First-principles data

[DFT-r2SCAN] MgPtMoO6 (space group Pna21, #33): calculated band gap = 0.61 eV
[DFT-HSE06] Ca2RuO3(OH)3 (space group R3): calculated band gap = 3.02 eV
[r²SCAN+U+rVV10] BiCoGeO5 (space group P212121, #19): calculated band gap = 1.95 eV
[DFT-HSE06] rhombohedral BiFeO3 (space group R3c, #161): calculated band gap = 3.55 eV
[r²SCAN+rVV10] NbSbSe4 (space group P2/m): calculated band gap = 0.00 eV
[DFT-HSE06] Ag2ZnSnS4 (space group I-42m): calculated band gap = 1.34 eV
[r²SCAN+U+rVV10] Zn2MnSnO6 (space group C2): calculated band gap = 2.03 eV
[DFT-r2SCAN] CdNiO2 (space group R-3m, #166): calculated band gap = 0.60 eV
[r²SCAN+rVV10] Y2TiSnO6 (space group P-6m2): calculated band gap = 0.00 eV
[DFT-HSE06] Mg3In4Te9 (space group C2, #5): calculated band gap = 1.82 eV
[DFT-r2SCAN] InRuO3 (space group R32, #155): calculated band gap = 0.11 eV
[DFT-HSE06] luzonite Cu3AsS4: calculated band gap = 0.74 eV [experiment: band gap 1.2 eV]
[r²SCAN+rVV10] CuIn4O3(OH)9 (space group P1): calculated band gap = 1.31 eV
[DFT-HSE06] SrB2O3(OH)2 (space group P21/c, #14): calculated band gap = 7.49 eV
[DFT-HSE06] SrZrO3 (space group Imma, #74): calculated band gap = 5.13 eV
[r²SCAN+rVV10] Mo3S4 (space group R-3): calculated band gap = 0.00 eV [experiment: band gap 0 eV (Mo6PbS8 type, a metal, no gap)]
[DD-r²SCANH with spin-orbit coupling] LaMgAlTe4 (space group I-4): calculated band gap = 1.81 eV
[DFT-r2SCAN] W9Si (space group P4/mmm, #123): calculated band gap = 0.00 eV
[r²SCAN+U] NaNiVF7 (space group Imma): calculated band gap = 1.78 eV
[DFT-HSE06] PdSiS3 (space group Pbam, #55): calculated band gap = 2.38 eV
[DFT-r2SCAN] Pt4Si (space group P4/mmm): calculated band gap = 0.00 eV
[DFT-r2SCAN] Co6InN3 (space group Cmcm, #63): calculated band gap = 0.00 eV
[DFT-HSE06] RbSrBr3 (space group Pnma, #62): calculated band gap = 5.73 eV
[G0W0 with spin-orbit coupling] AuIn3As2Te2 (space group P-42m, #111): calculated band gap = 1.15 eV
[DFT-r2SCAN] Mn5ZrO8 (space group C2221, #20): calculated band gap = 0.18 eV
[r²SCANh] BaIr2O5 (space group P-1, #2): calculated band gap = 1.08 eV
[r²SCAN+rVV10] Cu3SF (space group P21/m, #11): calculated band gap = 0.95 eV
[DFT-HSE06] Rb2PbSn (space group C2/c): calculated band gap = 1.09 eV
[r²SCAN+U] MgPdV2O6 (space group C2/c, #15): calculated band gap = 0.40 eV
[r²SCAN+rVV10] NiScSe (space group P2/m, #10): calculated band gap = 0.00 eV
[DFT-HSE06] Al4Si2C5 (space group R-3m, #166): calculated band gap = 1.81 eV
[r²SCAN+U] MnFe3F10 (space group P1, #1): calculated band gap = 1.19 eV